[r2SCAN+U+rVV10] MnMo7Br16Cl8 [Cm]: mean atomic volume = 28 Å³ per atom
[HSE06+D3] Bi2TeS2 [R3m]: mean atomic volume = 27 Å³ per atom
[r2SCAN+D4] YSbSe3 [R3m]: mean atomic volume = 28 Å³ per atom
[r²SCAN] Ca2Co12P7 [P-6]: mean atomic volume = 12 Å³ per atom; vs measured: volume = 12.17 Å³/atom (diffraction)